First-principles data

tetragonal WMoSi4 (P4/mmm); PET-OMAD-S (machine-learned potential) (remark: without LO-TO splitting); ω_max(Γ) 421 cm⁻¹
Li2PdO2 (Immm), -1.5% uniaxial strain along [010]; PBE; energy relative to the unstrained structure 0.945 meV/atom; uniaxial stress (tension positive) -1.886 GPa
galena (PbS); r²SCAN; calculated direct band gap 0.701 eV [lab value: smallest direct gap = 0.41 eV (rocksalt, 300 K)]
half-Heusler LiZnAs (F-43m); r²SCAN; atomic volume 17 A^3/atom
macedonite (PbTiO3), -1% biaxial strain in the (001) plane; PBEsol; polycrystalline transverse sound velocity 2.229 km s⁻¹; Debye temperature (elastic) 314.6 K [lab value: unstrained PbTiO3 (P4mm): Debye temperature = 337 K (polycrystal, calorimetric, specific heat)]
cubic perovskite CsCdF3 (Pm-3m), +2% biaxial strain in the (001) plane; PET-OMat-S (machine-learned potential); atomic volume 19 A^3/atom
cubic KI (Fm-3m); PET-OMAD-S (machine-learned potential) (remark: without LO-TO splitting); ω_max(Γ) 93 cm⁻¹ [lab value: KI (Fm-3m): highest zone-centre phonon = 101 cm⁻¹ (film, far-infrared transmission)]
rhombohedral Ba2CuO2Cl (R-3m), +1.5% uniaxial strain along [0001], other dimensions held; HSE06; calculated direct band gap 3.974 eV